Calculated properties

Ga2BAs3 (Imm2) by MACE-MPA-0 (machine-learned potential) (remark: without LO-TO splitting) → ω_max(Γ) 389 cm^-1
ordered Sn0.5Ge0.5O2 (Cmmm) by HSE06@PBE → computed Eg (direct) 2.432 eV
MgZnO2 (Cmmm), +1.6% biaxial strain in the (001) plane by PBE → lattice parameter a 7.994 angstrom, lattice constant b 8.017 angstrom, length of lattice vector c 3.253 angstrom, mass per unit volume 3.877 g/cc, mean nearest-neighbour distance 1.977 angstrom, shortest O nearest-neighbour distance 1.965 angstrom
Cs4SnTeS3 (Cm), Cm order with 50% unlike pairs by MACE-MPA-0 (machine-learned potential) → mean atomic volume 46.6 Å³/atom
L12 LuPt3 (Pm-3m) by PBE → density of states within about 0.2 eV of the Fermi energy 0.703 states/eV per atom, Fermi-surface average of vF 3.852 10⁵ m/s
Dion–Jacobson RbLaTa2O7 by r²SCAN → lattice parameter a 3.881 angstrom, length of lattice vector c 11.24 angstrom, mass per unit volume 6.848 g/cc, mean nearest-neighbour distance 2.112 angstrom, shortest Ta nearest-neighbour distance 1.789 angstrom, longest center-to-vertex distance in the Ta coordination polyhedron 1.988 angstrom; vs experimental value: a = 3.881, c = 11.121 Å (tetragonal layered perovskite, powder, X-ray diffraction)
HfTiCSi (R3m), biaxially strained by +3% in the (0001) plane by r²SCAN → lattice parameter a 3.278 angstrom, length of lattice vector c 19.03 angstrom, mass per unit volume 7.493 g/cc, mean nearest-neighbour distance 2.341 angstrom, shortest Ti nearest-neighbour distance 2.208 angstrom, longest center-to-vertex distance in the Ti coordination polyhedron 2.208 angstrom
Tl2CO3 (C2/m), biaxially strained by +4.5% in the (010) plane by r²SCAN → mean atomic volume 18.3 Å³/atom
TaSiC2 (P3m1) by MACE-MPA-0 (machine-learned potential) (remark: without LO-TO splitting) → ω_max(Γ) 593 cm^-1
rubidium cobalt oxide (Rb3Co2O4) (Cmcm) by PBE+U → mean atomic volume 18.6 Å³/atom
scandium lead bismuth oxide (ScPb2BiO6) (Fm-3m) by SevenNet-0 (machine-learned potential) → lowest Γ-point phonon frequency excluding acoustic modes (imaginary reported as negative) -190.8 cm^-1
YScO3 (I4/mcm) by HSE06 → computed band gap Eg 4.52 eV; vs experimental value: YScO3 (phase not stated): band gap = 5.8 eV (film, co-sputtered on Ge)
intermetallic AuCu3Sn4 (C2/m), biaxially strained by -1.5% in the (001) plane by PET-MAD-S 1.6 (machine-learned potential) → mean atomic volume 19.5 Å³/atom
europium lutetium zinc oxide (EuLu2ZnO5) (I4/mcm) by PBE+U → largest local spin magnetic moment μ_spin 6.730 μ_B
ordered Ta0.75Nb0.25C (Pmm2), [001] axis strained uniaxially by +0.5% by PBE → longest center-to-vertex distance in the Nb coordination polyhedron 2.289 angstrom, ⟨ε⊥⟩ -0.107 %
In3P2As (Imm2), +4.5% uniaxial strain along [100], other dimensions held by PET-OMat-S (machine-learned potential) → E(ε) − E(0) 16.02 meV/atom, axial stress under uniaxial loading (tensile positive) 4.007 GPa
ordered LuGa0.5Al0.5O3 (Cm) by PBE → mean atomic volume 12.2 Å³/atom
rubidium fluoride (RbF) (Pm-3m) by SCAN → computed band gap Eg 7.32 eV; vs experimental value: RbF (Fm-3m): band gap = 10.3 eV
ZrTiV4Si12 (P2), +0.75% shear strain between [100] and [010] by PBEsol → density of states within about 0.4 eV of the Fermi energy 0.365 states/eV per atom, E(ε) − E(0) 0.274 meV/atom, stress in shear 0.890 GPa
ordered Ga0.5Al0.5P0.25As0.75 (Cm), under uniaxial strain of +2% in the [100] direction, other dimensions fixed by r²SCAN → computed band gap Eg 1.42 eV
RhPt2Pd2Au3 (P2/m), -3% biaxial strain in the (001) plane by PBE → mean atomic volume 15.7 Å³/atom
Al4SeS3 (P-3m1), P-3m1 order with 17% unlike pairs by PET-OMat-S+D3(BJ) (machine-learned potential) → enthalpy of formation -0.84 eV atom⁻¹
InB2As3 (Fmm2) by LDA (remark: doubtful) → density of states within about 0.2 eV of the Fermi energy 0.110 states/eV per atom
wurtzite GaAs (P63mc), [11-20] axis strained uniaxially by +3.6% by PET-OMAD-S (machine-learned potential) → mean atomic volume 23.1 Å³/atom; vs experimental value: unstrained GaAs (F-43m): volume = 22.59 Å³/atom (diffraction)
ordered SiNCl0.75Br0.25, free-standing 2D crystal by PBE (remark: doubtful) → electron affinity (EA) 3.54 eV
rutile HfO2 (P42/mnm) by PBE → lattice parameter a 4.881 angstrom, length of lattice vector c 3.238 angstrom, mass per unit volume 9.064 g/cc, mean nearest-neighbour distance 2.104 angstrom; vs experimental value: HfO2 (tetragonal, P42/nmc): density = 10.01 g/cm³ (high-temperature phase)
Cr2Au (I4/mmm) by r²SCAN (remark: doubtful) → enthalpy of formation 0.51 eV atom⁻¹
titanium cobalt nickel silicide (Ti6Co8Ni8Si7) (Fm-3m) by PBE → mean atomic volume 11.9 Å³/atom
Ge5Se2Te3 (R-3m), at 0.5 GPa by PET-OMat-S (machine-learned potential) → mean atomic volume 25.0 Å³/atom
terbium manganese tin germanide (TbMn6Sn4Ge2) (P6/mmm) by PBE → mean atomic volume 16.6 Å³/atom
GeS, free-standing 2D crystal, both in-plane lattice constants changed by +0.5% by HSE06@PBE → computed Eg (direct) 2.040 eV
cesium magnesium manganese fluoride (Cs2MgMnF6) (R3m) by r²SCAN → net magnetic moment μ 0.00 Bohr magnetons per atom